Benchmark for Pu2O3 (P-3m1)

### Density
| source | value | notes |
|---|---|---|
| r2SCAN+U | 11.77 g/cm³ | calculated |
| r2SCAN | 11.91 g/cm³ | calculated |
| PBEsol | 12.71 g/cm³ | calculated |
| experiment | 11.47 g/cm³ | β, theoretical (X-ray) density |
| experiment | 11.2 g/cm³ | hexagonal, theoretical (fully dense) |
| experiment | 11.789 g/cm³ | β, hexagonal, X-ray density for Pu atomic weight 244 |

### Lattice constant a
| source | value | notes |
|---|---|---|
| PBEsol | 3.723 Å | calculated |
| experiment | 3.841 Å | β, hexagonal |
| experiment | 3.838 Å | diffraction |
| experiment | 3.84 Å | diffraction |
| experiment | 3.838 Å | β, hexagonal |

### Lattice constant c
| source | value | notes |
|---|---|---|
| PBEsol | 5.834 Å | calculated |
| experiment | 5.957 Å | diffraction |
| experiment | 5.958 Å | β, hexagonal |

### Volume
| source | value | notes |
|---|---|---|
| LDA+U | 14.15 Å³/atom | calculated |
| PBEsol | 14.01 Å³/atom | calculated |
| MACE-MPA-0 (machine-learned potential) | 14.79 Å³/atom | calculated |
| r2SCAN | 14.91 Å³/atom | calculated |
| TM | 14.27 Å³/atom | calculated |
| r2SCAN+U | 15.13 Å³/atom | calculated |
| PET-OMat-S (machine-learned potential) | 14.57 Å³/atom | calculated |
| experiment | 15.21 Å³/atom | diffraction |
| experiment | 15.10 Å³/atom | diffraction |

### Formation energy
| source | value | notes |
|---|---|---|
| r2SCAN | -3.381 eV/atom | calculated |
| MACE-MPA-0 (machine-learned potential) | -3.217 eV/atom | calculated |
| r2SCAN+U | -3.466 eV/atom | calculated |
| PBEsol | -3.136 eV/atom | calculated |
| experiment | -1715.4 kJ/mol, or -3.5558 eV/atom | formation enthalpy, beta |
| experiment | -408.7 kcal/mol, or -3.545 eV/atom | formation enthalpy, hexagonal, derived from high-temperature data corrected to 298 K, emf oxygen potentials |